Within HSE06+D3, lithium zinc orthophosphate (LiZnPO4) in Cc, no. 9 is found to have a theoretical band gap of 6.40 eV. Within rev-vdW-DF2, BaFe2Se3 (barium iron selenide) in Pnma, no. 62 (remark: in its own antiferromagnetic order) is found to have a net magnetic moment μ of 0.00 Bohr magnetons per atom. chromium(III) oxide chloride (CrOCl) in Pmmn, no. 59 was studied in r2SCAN meta-GGA, where its spin moment of chromium equals 2.44 μ_B. Within optB86b-vdW, rock-salt AgF in Fm-3m (remark: without LO-TO splitting) is found to have a highest phonon wavenumber at q = 0 (without LO–TO splitting) of 186 cm⁻¹. Experiment gives it a zone-centre TO phonon of 5.1 THz (NaCl structure). CsLu7Se11 (cesium lutetium selenide) in Cmce, no. 64 was studied in B3LYP, where its volume per atom equals 30.2 Å³ per atom. In experiments on CsLu7Se11 (Cmce), the volume is 28.19 Å³/atom (293 K, diffraction). B20 cobalt monosilicide in P2_13, no. 198 was studied in revPBE, where its spin moment of cobalt equals 0.00 μ_B. t-sodium tetrathiophosphate was studied in OFR2, where its theoretical minimum direct band gap equals 2.29 eV. In the lab, it shows a band gap of 4.05 eV (powder, UV-vis diffuse reflectance). Within optB86b-vdW, calcite calcium carbonate is found to have a lattice parameter a of 5.014 Å and a lattice parameter c of 16.866 Å. In experiments on CaCO3 (R-3c), a = 4.989, c = 17.062 Å (calcite, 299 K, X-ray powder diffraction).